Computed values

crystal & space group & system & method & remark & largest atomic spin magnetic moment [μB] & experimental value \\
\hline
chromium sulfide chloride & Pmmn, #59 & sheet, 2-layer slab & r²SCAN+rVV10 & - & 2.888 & - \\
VCrP2O8F2 & P-1, #2 & - & LDA & - & 2.815 & - \\
iron oxide Fe5O8 & C2/m, #12 & - & HSE12s & - & 4.289 & - \\
β-HgS & F-43m & Ni substituting for Hg, 1 in 16 & r²SCAN+rVV10 & - & 1.289 & - \\
VGaMgS3Se & Cm, #8 & - & AM05 & - & 1.713 & - \\
vanadyl molybdate & P4/n, #85 & - & TASK & - & 1.083 & ordered moment 0.41 μB (for V, 2 K, neutron powder diffraction) \\
Rb2B2Se7 & P-1 & C substituting for B, 1 in 8 & r2SCAN & - & 0.222 & - \\
MnIn2TeO8(100) slab & Cmmm, #65 & 9.9 Å thick film & HISS & - & 3.209 & - \\
Cr5Te6Se2 & C2/m & - & HSE06 & - & 3.375 & - \\
lithium hexafluorohafnate & P-31m, #162 & neutral H interstitial, supercell of 27 atoms & TM & doubtful: the cell's symmetry or starting geometry may have kept it from a lower structure & 0.290 & - \\
L21 InAu2Er & - & - & PBEsol & - & 2.548 & - \\
Cs2ScCoBr6 & P-3m1 & (10-10) surface, 19.7 Å film & PBEsol & - & 1.856 & - \\
SnGe2C & P-6m2, #187 & neutral native C interstitial, supercell of 32 atoms & PBEsol & doubtful & 0.072 & - \\
TiSi4C5 & Imm2, #44 & neutral Ti-site vacancy, supercell of 50 atoms & HSE06 & doubtful: two programs disagree under PBEsol & 0.480 & - \\
elpasolite CrNaK2F6(110) slab & - & 5.8 Å thick film & HISS & - & 2.545 & - \\
Mo2VO6 & P42/mnm & - & HISS & - & 1.548 & - \\
alpha-silver aluminum oxide & - & Ta replacing Ag, 1 out of 7 & r²SCAN+rVV10 & doubtful: differences from other cells or methods may come from unequal k-meshes, smearings or other settings & 0.652 & - \\
titanium vanadium tin sulfide Ti2VSn2S10 & C2/m, #12 & sheet, number of layers: 1 & r²SCAN+D3(BJ) & - & 1.044 & - \\
Fr2MoAgBr6 & Fm-3m & - & r2SCAN & - & 2.532 & - \\
Pt3VS3Se5 & Cm, #8 & sheet, 2-layer slab & HSE06+D3(BJ) & - & 1.234 & - \\
RbAmO2F2 & R-3m & (11-20) surface, 4.2 Å film & r2SCAN & - & 3.427 & - \\
Sr2GdO4 & Pbam & (100) surface, 9.2 Å film & HSE06 & - & 6.841 & - \\
NbOBrI2 & C2, #5 & neutral I-site vacancy (site 1 of 2), supercell of 30 atoms & r²SCAN+D3(BJ) & doubtful: differences from other cells or methods may come from unequal k-meshes, smearings or other settings & 0.213 & - \\
barium strontium chromium fluoride BaSr2CrF8 & P-1, #2 & (110) facet, 7.1 Å thick film & PBEsol & - & 3.166 & - \\